TiMn2 (P63/mmc): theory against experiment

Volume: calculated: r2SCANh 15.56 Å³/atom; r²SCAN 14.18 Å³/atom; MACE-MPA-0 (a learned potential that was trained on PBE), at its own relaxed structure and not DFT's 12.68 Å³/atom; LDA 11.83 Å³/atom; LAK 15.66 Å³/atom; rVV10 12.77 Å³/atom; revPBE 12.87 Å³/atom; PBE 12.63 Å³/atom; PBE0 16.66 Å³/atom; r2SCAN+D4 14.02 Å³/atom; r2SCAN+D3 13.83 Å³/atom; PET-OMat (a learned potential that was trained on PBE), at its own relaxed structure and not DFT's 12.59 Å³/atom; PBEsol 12.17 Å³/atom; MS2 12.8 Å³/atom | experiment: 13.38 Å³/atom (diffraction)
Lattice constant c: calculated: rVV10 7.842 Å; r2SCAN+D3 7.847 Å; PBEsol 7.72 Å; PBE 7.814 Å; revPBE+D3 7.715 Å; r²SCAN 7.91 Å; optB88-vdW 7.797 Å; MS2 7.844 Å; LDA 7.656 Å; BLYP 7.909 Å; RPBE 7.899 Å; vdW-DF2 7.959 Å; r2SCAN+D4 7.881 Å; r2SCAN+rVV10 7.867 Å | experiment: 7.924 Å (MgZn2 type (C14)); 7.938 Å (diffraction); 7.88 Å (MgZn2 type (C14)); 7.939 Å (MgZn2 type, X-ray diffraction)
Formation energy: calculated: revPBE -0.253 eV/atom; HSE06 0.086 eV/atom; r2SCAN+rVV10 -0.148 eV/atom; r²SCAN -0.134 eV/atom; revPBE+D3 -0.311 eV/atom; PBE -0.265 eV/atom; MACE-MPA-0 (machine-learned potential) -0.341 eV/atom; rVV10 -0.302 eV/atom; PET-OMat-S (machine-learned potential) -0.321 eV/atom; PBEsol -0.329 eV/atom; revTPSS -0.275 eV/atom; BEEF-vdW -0.249 eV/atom; r2SCAN+D4 -0.141 eV/atom; BLYP -0.261 eV/atom | experiment: -87 kJ/mol, or -0.3 eV per atom (formation enthalpy, give or take 0.023, at 298 K, by drop calorimetry)
Lattice constant a: calculated: rVV10 4.75 Å; LDA 4.625 Å; rev-vdW-DF2 4.696 Å; PBEsol 4.674 Å; PBE 4.73 Å; optB88-vdW 4.712 Å; vdW-DF-cx 4.677 Å; revPBE 4.759 Å; PBE+D3 4.687 Å; r²SCAN 4.985 Å; RPBE 4.769 Å; revPBE+D3 4.672 Å; r2SCAN+D4 4.965 Å; MS2 4.755 Å | experiment: 4.831 Å (MgZn2 type, X-ray diffraction)
Young's modulus: calculated: r²SCAN 206 GPa; PBEsol 185 GPa | experiment: 217 GPa (micro-indentation at room temperature)